First-principles data

## C18H14N2O2S2 (space group P21/c, no. 14)
HSE06 results
theoretical least direct gap: 2.67 eV
theoretical band gap with spin-orbit coupling: 2.67 eV
measured: optical gap 2.46 eV (diffuse reflectance)

## ZrMn6GaGe5 (space group P-6m2)
r2SCAN results
mean Bader charge (Zr): 1.55 e
mean Bader charge (Mn): 0.23 e
mean Bader charge (Ga): -0.53 e
mean Bader charge (Ge): -0.48 e

## LaPd3Au9 (space group C2/m, no. 12)
r2SCAN results
absorption of a small sphere in water (400 to 700 nm): 18 μm²/μm³
absorption of a small sphere in water (700 to 1350 nm): 5.6 μm²/μm³

## RaSrCu3AmO7 (space group Pmm2)
HSE06 results
theoretical band gap: 0.00 eV

## BiOF (bismuthyl fluoride) (space group Pnma, no. 62)
r²SCAN+rVV10 results
distance to the next valence band: 0.00 eV

## Y2TiTe4 (space group C2/m, no. 12)
r²SCAN+rVV10 results
hole mass (at 17° from the normal to the ab plane): 0.76 m_e
hole mass (along b): 1.2 m_e
hole mass (at 17° from a): 1.4 m_e

## Fe4ZnGaC2 (space group P-6m2, no. 187)
r2SCAN results
mean interband ε2 from 800 to 2500 nm: 26

## Sc2ZrRh3 (space group Cmmm, no. 65)
r2SCAN results
shear modulus: 29.5 GPa
Young's modulus: 83.3 GPa
Poisson ratio: 0.41
density: 7.98 g/cm³
hydrostatic bulk modulus: 153 GPa
universal anisotropy index: 3.6